First-principles data

| Crystal | Symmetry | Case | Functional | Remark | Result | measured |
|---|---|---|---|---|---|---|
| ordered In₀.₄Al₀.₆Sb | I-4m2 | - | DFT-r2SCAN | - | E_form -0.24 eV atom⁻¹ | - |
| Ba2 O3 Zn1 | Pnma | - | MACE-MPA-0+D3(BJ) (machine-learned potential) | - | B0 72 GPa | - |
| Hf1 Pt1 S6 W1 | P3m1 | - | DFT-PBEsol | doubtful: it includes the strain energy of another functional's geometry | E_form -0.89 eV atom⁻¹ | - |
| Mg7 S2 Se3 Te2 | R3m | - | PET-OMAD-S (machine-learned potential) | without LO-TO splitting | highest optical phonon frequency at Γ 370 cm⁻¹ | - |
| B1 V1 | I4₁/amd | - | SCAN+rVV10 | - | volume 8.9 Å^3/atom | B1 V1 (Cmcm): volume = 9.16 Å³/atom (295 K, diffraction) |
| Al1 Sc2 Zn1 | P4/mmm | +3% biaxial strain in the (110) plane, other dimensions held | HSEsol | - | near-Fermi-level density of states (DOS, window half-width ≈ 0.2 eV) 0.436 states/eV per atom; Fermi-surface average of vF 4.597 10⁵ m/s; elastic strain energy 21.32 meV/atom; mean biaxial stress (tension positive) 5.658 GPa | - |
| Cl3 Ge1 | R-3 | - | r2SCAN+rVV10 | doubtful: it includes the strain energy of another functional's geometry | E_form -1.05 eV atom⁻¹ | - |
| Al1 O3 Y1 | Pnma | - | DFT (LDA) | - | theoretical minimum direct energy gap 5.569 eV | - |
| Cu3Au-type TiPt₃ | - | -2% uniaxial strain along [111] | DFT-HSE06 | - | theoretical bandgap 0.00 eV | - |
| ordered ZnS₀.₆Se₀.₂Te₀.₂ | R3m | - | DFT-PBEsol | doubtful | lattice thermal conductivity in the c direction at 300 K 6.266 W/m·K | - |
| S2 Se1 Sn3 | Cmcm | - | DFT-PBEsol | - | E_form -0.45 eV atom⁻¹ | - |
| Au2 Ge1 S2 Se2 Sr1 | C2 | - | r2SCAN+rVV10 | - | harmonic average of the effective mass of holes over crystal directions 0.544 m_e | - |
| Ca2 S4 Te1 Zn3 | R3m | - | DFT-PBEsol | - | E_form -1.00 eV atom⁻¹ | - |
| Ga4PSb3 | P3m1 | - | DFT-PBEsol | - | near-Fermi-level density of states (DOS, window half-width ≈ 0.2 eV) 0.055 states/eV per atom | - |
| Cd2 Mg1 S2 Te1 | P3m1 | - | PBEsol+D3 | without LO-TO splitting | highest optical phonon frequency at Γ 315 cm⁻¹ | - |
| K5H4F | R-3m | - | DFT-r2SCAN | - | theoretical bandgap 3.91 eV | - |
| BeZn2S3 | Imm2 | - | vdW-DF3-opt2 | - | vt (polycrystal) 3.368 km/s; θD from elastic constants 429.4 K | - |
| Ba2 O1 Po1 | P4/nmm | - | r2SCAN+D4 | - | electron band mass 0.36 m_e | - |
| fcc Al | - | -2.4% uniaxial strain along [111] | PBEsol+D3 | - | basal-plane ρλ 4.906 10⁻¹⁶ Ω m²; ρ × λ parallel to the c axis 5.336 10⁻¹⁶ Ω m² | - |
| Mn1 Ni4 Pt1 | Cmmm | +1.5% uniaxial strain along [100], other dimensions held | HSE12s | - | near-Fermi-level density of states (DOS, window half-width ≈ 0.2 eV) 0.238 states/eV per atom; spin polarization near EF -26.60 %; maximum site-projected spin moment 4.479 Bohr magnetons; elastic strain energy 1.699 meV/atom; uniaxial tensile stress (negative in compression) 2.652 GPa | - |
| Ag2Hg4B2Se3S5 | P1 | - | B3PW91 | doubtful: it includes the strain energy of another functional's geometry | energy of mixing ΔE_mix (reference states: AgHg₂BS₄ and AgHg₂BSe₄, both in space group Pmn21) -5.141 meV/atom | - |
| ordered Cd₀.₅Hg₀.₂₅Zn₀.₂₅S | R3m | - | DFT-HSE06 | - | theoretical bandgap 1.57 eV | - |
| Rb3AgI4 | Cmmm | - | DFT-r2SCAN | - | theoretical bandgap 3.05 eV | - |
| Al3 Ni5 | Cmmm | - | EAM (force field) | - | lowest optical-branch frequency at the BZ center (negative for an imaginary mode) 105.9 cm⁻¹ | - |